Simulation summary

Mn11Si5 (Pm-3m), neutral Mn_Si defect (site 3 of 3), in the silicon-rich limit, using a cell of 32 atoms
functional: GGA-PBEsol
remark: doubtful
formation energy: 2.0 eV

LaAg2Al2 (Cmme), Pt_Ag defect (4-fold site), 1 out of 12
functional: r2SCAN+SOC
density of states within about 0.4 eV of the Fermi level: 0.553 states/eV per atom

CaMg6Pr (P-6m2)
functional: GGA-PBEsol
volume: 26 Å³ per atom

BaPtMnGa (Cm)
functional: GGA-PBEsol
net magnetic moment: 0.8 μB per atom

KP2BiSe6 (P21), Sn substituting for Bi, 1 in 4
functional: DFT-LDA
remark: doubtful: it includes the strain energy of another functional's geometry
substitution energy: 0.5 eV

TiTaMo6 (P4/mmm)
functional: r2SCAN meta-GGA
volume: 16 Å³ per atom

NbAu2 (P6/mmm)
functional: r2SCAN meta-GGA
lattice constant a: 4.661 Å
lattice constant c: 2.744 Å
expt.: a = 4.61, c = 2.72 Å (diffraction)

trigonal Ge4Sb2Te7, Cl_Te defect (site 4 of 4), 1 out of 28
functional: HSE06 hybrid DFT
theoretical widest gap near the Fermi level: 0.614 eV
theoretical gap between filled and empty levels: 0.000 eV

(110) WRu2Al surface (P4/mmm), 8.4 Å thick film
functional: OFR2
density of states within about 0.2 eV of the Fermi level: 0.808 states/eV per atom

Ta2W5 (C2/m)
functional: r2SCAN meta-GGA
lattice constant a: 9.618 Å
lattice constant b: 4.522 Å
lattice constant c: 5.302 Å
density: 18.54 g/cm³
mean distance to the nearest neighbour: 2.752 Å
β of the conventional cell: 95.50 °

PtSe2Br2 (C2/m), two-dimensional crystal, number of layers: 1
functional: r2SCAN+rVV10
electron affinity: 5.3 eV

BaMgAg (P4/nmm)
functional: GGA-PBEsol
lowest optical phonon at the zone centre (negative if imaginary): 54.71 cm⁻¹

LaBSiO5 stillwellite (P3_1), neutral He_i defect, supercell size: 24 atoms, reference: pure elements
functional: HSE06 hybrid DFT
formation energy: 1.0 eV

(110) B2 SmTl surface, 11.0 Å thick film
functional: GGA-PBEsol
remark: doubtful: the cells may differ in a second way, such as a distortion that only some of them made, so their differences needn't come from the stated change
mean distance to the nearest neighbour: 3.323 Å
distance between the film's outermost nuclei: 8.426 Å
shortest distance between two atoms: 3.276 Å

(10-10) Fe2Si surface (P-62m), 5.6 Å thick film
functional: r2SCAN meta-GGA
net magnetic moment: 1.6 μB per atom

BaBi2O4 (R-3m)
functional: HISS
theoretical band gap: 3.5 eV

In2Ga2Se3Te, neutral V_Se defect (site 3 of 3) in a sheet, 32-atom supercell
functional: vdW-DF2
remark: doubtful
ionization potential: 5.8 eV

PtSn2V2Se10 (Cm), two-dimensional crystal, number of layers: 1
functional: MACE-MPA-0 (machine-learned potential)
remark: not the ground state; doubtful: it includes the strain energy of another functional's geometry
formation energy: -0.4 eV per atom

Hf4NbN4 (I4/m)
functional: r2SCAN meta-GGA
density of states within about 0.4 eV of the Fermi level: 0.307 states/eV per atom

RuCoGa2 (Fm-3m), (110) surface, 8.3 Å film
functional: r2SCAN meta-GGA
work function: 4.8 eV

Ti2NiPtGe2 (P-4m2)
functional: SevenNet-0 (machine-learned potential)
shear modulus (Hill average): 24.84 GPa
Young's modulus (Hill average): 70.06 GPa
energy of mixing from TiPtGe and TiNiGe in the F-43m structure: 10.99 meV/atom
Poisson's ratio (Hill average): 0.410
longitudinal speed of sound in a polycrystal: 4.453 km/s
transverse speed of sound in a polycrystal: 1.736 km/s

RbSnCl2I (P-1)
functional: r2SCAN meta-GGA
remark: doubtful
mean electron effective mass: 0.29 electron masses

Sc2FeAu (P4/mmm), neutral V_Sc defect, 32-atom supercell
functional: GGA-PBEsol
density of states within about 0.4 eV of the Fermi level: 0.692 states/eV per atom

FeNi5P (P4/mmm), Co substituting for Fe, 1 in 4
functional: PBEsol+DMFT
largest lasting moment of a d shell in the paramagnet: 2.750 μB
largest instantaneous moment of a d shell: 2.912 μB